With r2SCAN+rVV10, we obtain for CuAu-ordered AgInSe2 (space group P-4m2) (+3% biaxial strain in the (110) plane) a lowest optical phonon frequency at Γ (imaginary shown as negative) of 16.47 1/cm.
With PET-OMat-S (machine-learned potential), we obtain for In2AlGaN4 (space group Cm) (-0.5% biaxial strain in the (100) plane) an elastic strain energy of 0.652 meV/atom and a mean in-plane normal stress in the tension-positive convention of -1.561 GPa.
With DFT (PBE), we obtain for Nb₂VCo₉ (space group P6₃mc, No. 186) a maximum local spin moment of 1.510 Bohr magnetons.
With rev-vdW-DF2, we obtain for BP (space group P6₃/mmc, No. 194) a density of 2.190 g/cm³, an avg. NN distance r_NN of 1.853 Å, an a-axis lattice constant of 3.210 Å, a cell length c of 7.101 Å and an average distance from the P site to its 3 nearest neighbors of 1.853 Å. Experimentally, BP (cubic, F-43m) has a density of 2.9 g/cm³ (298 K).
With WC, we obtain for Sb₂AlP₃ (space group P6̄m2, No. 187) a mean atomic volume of 25 Å³/atom.
With MACE-MPA-0 (machine-learned potential), we obtain for CuBiOTe (space group P4/nmm, No. 129) a mean atomic volume of 20 Å³/atom.
With PBE0, we obtain for h-BN (space group P6₃/mmc, No. 194) (+1% strain applied along the [11̄00] axis) a calculated minimum direct band gap of 5.519 eV. Experimentally, BN (hexagonal (layered), P63/mmc) has a smallest direct gap of 6.42 eV (film, 300 K, photocurrent excitation spectroscopy).
With DFT-LDA, we obtain for SrSnO₂ (space group P4mm, No. 99) a directionally averaged hole effective mass (harmonic mean) of 0.653 m₀.
With DFT (PBE), we obtain for TaNbO₅ (space group Pm, No. 6) ((010) plane strained biaxially by +2%, remaining dimensions unchanged) an avg. NN distance r_NN of 1.935 Å, a smallest first-neighbour distance of niobium of 1.887 Å and a first-shell Nb bond distance (max.) of 2.366 Å.
With r2SCAN meta-GGA, we obtain for Li₂GeO₃ (space group Cmc2₁, No. 36) ((001)-plane biaxial strain: -2.4%) a calculated band-gap energy of 4.4 eV. Experiment gives unstrained Li2GeO3 (Cmc21) an optical gap of 6.0 eV.
Calculations on CoAl (space group R3̄m, No. 166) with DFT-LDA (remark: doubtful) yield a formation energy of -0.3 eV/atom. In the lab, CoAl (Pm-3m) shows a formation enthalpy of -110 kJ/mol, or -0.56 eV/atom.
With DFT (PBEsol), we obtain for CaIrO3 (space group Cmcm) (at 12 GPa) (remark: doubtful) a total magnetic moment per atom of 0.1 μB/atom. Experiment gives CaIrO3 (Cmcm) at ambient pressure a saturation moment per atom of 0.008 μB (polycrystal, 5 K, SQUID magnetometry).
With r2SCAN meta-GGA, we obtain for ordered TiSe₀.₅S₀.₅ (space group Imm2, No. 44) a formation energy of -1.4 eV/atom.
With r2SCAN meta-GGA, we obtain for RbLiSO (space group P3m1, No. 156) a directionally averaged hole effective mass (harmonic mean) of 2.794 m₀.
With mBJ, we obtain for Bi₂InGaO₆ (space group P6̄m2, No. 187) (under 6 GPa pressure) a CBM effective mass of 0.46 m₀.
Calculations on In2GaAlO6 (space group R3) with PBE+D3(BJ) yield a directionally averaged hole effective mass (harmonic mean) of 1.987 m₀.
Calculations on Mg5ZnS6 (space group C2/m) (-1% uniaxial strain along [100]) with SevenNet-0 (machine-learned potential) yield an elastic strain energy of 0.570 meV/atom and a σ (uniaxial, tension positive) of -1.035 GPa.
With DFT (PBEsol), we obtain for CaMgZn4As4 (space group P2/m) a lowest optical phonon frequency at Γ (imaginary shown as negative) of 59.59 1/cm.
With GW (G₀W₀@PBE), we obtain for SnPtS₃Se (space group P3m1, No. 156) ((0001)-plane biaxial strain: -0.8%) a calculated minimum direct band gap of 1.990 eV.
Calculations on TaNbMoP₃ (space group Amm2, No. 38) (-1% strain applied along the [100] axis) with DFT (PBEsol) yield a mean atomic volume of 15 Å³/atom.
With r2SCAN meta-GGA, we obtain for NaLaTa₂O₆ (space group P4/mmm, No. 123) a N(E) within ~0.2 eV of E_F of 0.269 states/eV per atom.
With r2SCAN meta-GGA, we obtain for LiBSiO₄ (space group I4̄, No. 82) (remark: without LO-TO splitting) a highest Γ-point phonon frequency of 1003 1/cm.
Calculations on hexagonal NbB₂ with vdW-DF-cx yield a calculated band-gap energy of 0.0 eV. When NbB2 (P6/mmm) is measured, the band gap is 0 eV (AlB2 type, a metal, no gap).
With PET-OMat-S (machine-learned potential), we obtain for Pd3P (space group I-4) a lowest optical phonon frequency at Γ (imaginary shown as negative) of 45.33 1/cm.